DFT results

Compound & Symmetry & System & Theory & Remark & Cell volume per atom [Å³/atom] & measured \\
\hline
YFe2Ga2C & P4/mmm & - & DFT-LDA & - & 13 & - \\
ordered In0.5Ga2.5BSb4 & R3m & - & DFT (PBEsol) & - & 26 & - \\
V2CrFe & C2 & - & DFT (r2SCAN) & - & 12 & - \\
vulcanite CuTe & Pmmn & +1.5% biaxial strain in the (001) plane & r²SCAN+rVV10 & - & 23 & unstrained CuTe (Pmmn): volume 21.37 Å³/atom (diffraction) \\
Zr3STe5 & P3m1 & - & SCAN+rVV10 & - & 30 & - \\
ZrIr2Pd & P4/mmm & - & r²SCAN+rVV10 & - & 15 & - \\
SiGe & P-6m2 & - & GFN1-xTB (tight binding) & - & 23 & - \\
ordered In2.5Ga0.5S4 & I-4 & under 8 GPa & r²SCAN+SOC & - & 19 & - \\
Mn2Co4In5Ga & I4/mmm & - & DFT (r2SCAN) & doubtful & 16 & - \\
LaCa4Mg & P4/mmm & - & WC & - & 36 & - \\
ordered Sn0.5Ge0.5S0.75Se0.25 & Cm & (001) plane strained biaxially by -2% & DFT-LDA & - & 21 & - \\
Cu2AgVTe4 & P-42m & - & DFT (PBEsol) & - & 26 & - \\
Au6LiAg & Cmmm & - & PET-OMat-S (machine-learned potential) & - & 17 & - \\
barium pernitride & C2/c & - & PET-OMat-S (machine-learned potential) & - & 19 & volume 18.39 Å³/atom (295 K, diffraction) \\
Ga3SeP2 & Immm & - & DFT (PBEsol) & - & 17 & - \\
SrMgYWO6 & Cm & - & DFT (PBEsol) & - & 13 & - \\
Ag5SnSb & P4/mmm & - & vdW-DF3-opt1 & - & 20 & - \\
SrCuSb & P6_3/mmc & - & DFT (r2SCAN) & - & 26 & - \\
Sc2S2O6ClF & Pm & - & DFT (r2SCAN) & - & 16 & - \\
wolframite-type indium vanadate & - & (100) plane strained biaxially by -0.75% & DFT (PBEsol) & - & 11 & unstrained InVO4 (Cmcm): volume 13.53 Å³/atom (diffraction) \\
ScInSb2Se6 & Pm & - & PET-OMat-S+D3(BJ) (machine-learned potential) & - & 26 & - \\
3R-molybdenum ditelluride & R3m & - & r²SCAN+rVV10 & - & 26 & MoTe2 (P63/mmc): volume 24.96 Å³/atom (diffraction) \\
Mg2SeTe & R-3m & - & DFT (PBEsol) & - & 23 & - \\
In2GaN3 & P-3m1 & at 20 GPa & DFT (PBEsol) & - & 11 & - \\
K2Li2PtO4 & C2/m & +1% uniaxial strain along [001] & MACE-MPA-0 (machine-learned potential) & - & 13 & - \\
MgCdZnSe2S & P1 & - & SevenNet-l3i5 (machine-learned potential) & - & 25 & - \\
ordered Ge0.375Sn0.625 & R3m & - & hybrid DFT (HSE06) & - & 31 & - \\
zinc-blende mercuric selenide & - & (110) plane strained biaxially by +1% & DFT (r2SCAN) & - & 30 & unstrained HgSe (F-43m): volume 27.98 Å³/atom (diffraction) \\
CsRb2Au3Bi2 & R-3m & - & MS0 & - & 36 & - \\
CsLiAu2F8 & Imm2 & - & DFT (PBEsol) & - & 18 & - \\
LaPtSi3 & Fmm2 & - & SOGGA & - & 18 & - \\
La2Te2S & R-3m & - & DFT-LDA & - & 33 & - \\